Calculated properties

* Rb3Sr2NbO6 (C2/m): an estimate of Ce³⁺'s light (r2SCAN+U ΔSCF and a learned potential's force constants, scaled to measurement) estimated E_em (Ce³⁺, 5d→4f) 1.84 eV
* Sr4YBi2AlO12 (P-1): r2SCAN+rVV10 modulus of rigidity 73 GPa, Young modulus 186 GPa
* YAlN2 (Fdd2): r2SCAN volume per atom 13 Å^3/atom
* LaY3N4 (Pmn21), neutral vacant N site (Va_N), N-rich: r2SCAN defect formation energy 3.7 eV
* Hf5Pb2B8 (R-3m): r2SCAN magnetic moment 0.0 μB/atom
* BaCO3 (R3m), (12-32) surface: r2SCAN+rVV10 surface energy σ 0.8 J m⁻²
* Ge2ON2 (Imm2), (010)-oriented surface: r2SCAN+rVV10 ionization energy 6.9 eV
* Ti6WN8 (Fm-3m): r2SCAN modulus of rigidity 177 GPa, Young modulus 433 GPa
* NbAs (I41md): r2SCAN+rVV10 magnetic moment 0.0 μB/atom
* Hf9Mo4Ni (P63/mmc): r2SCAN bulk modulus B_0 148 GPa
* beta-Li3VO4: evGW0 from r2SCAN smallest direct gap from eigenvalue self-consistent GW0 7.75 eV; vs measured: optical gap = 3.87 eV (single crystal, UV-visible transmission edge)
* ZrTe (P-3m1): r2SCAN volume per atom 26 Å^3/atom; vs measured: ZrTe (P-6m2): volume = 23.68 Å³/atom (diffraction)
* Mg8Cd7PbSn16P32 (P-4): HSEsol enthalpy of formation -0.2 eV/atom
* Mn2GeS4 (I-4): HSE06 calculated minimum direct energy gap 2.90 eV, calculated band gap with SOC 2.78 eV
* KCa23Zr3TaO32 (Cm): r2SCAN0 theoretical density 3.71 g/cm^3
* Na4Ag2VCl8 (I4/mmm): r2SCAN+rVV10 (remark: the magnetic order is undecided) magnetic moment 0.0 μB/atom
* LaAsS (Pnma): r2SCAN modulus of rigidity 48 GPa, Young modulus 119 GPa
* MnFeSi2N4 (Pc): r2SCAN volume per atom 11 Å^3/atom
* NiO (Fm-3m): r2SCAN+U theoretical density 6.78 g/cm^3, ΔE vs. competing phases -93 meV per atom; vs measured: density = 6.7 g/cm³ (bunsenite)
* Ba4AgMo5O20 (P-1): r2SCAN+U modulus of rigidity 22 GPa, Young modulus 56 GPa
* Zr3Ti3ZnSb (R3): r2SCAN+rVV10 enthalpy of formation -0.3 eV/atom
* MgZn8P2Se6 (Imm2): r2SCAN+rVV10 magnetic moment 0.0 μB/atom
* Cd30SnSe24S8 (P-43m): r2SCAN+rVV10 volume per atom 28 Å^3/atom
* LuSeI (Pmmn), As replacing Se (As_Se): the study of a defect in HSE06 (with r2SCAN+rVV10's lattice and size correction) depth of the defect donor level from the conduction band edge (HSE06 hybrid functional) 2.57 eV, HSE06 defect acceptor level above the VBM 0.98 eV, HSE06 depth of the defect's deepest level from the nearer band edge 0.98 eV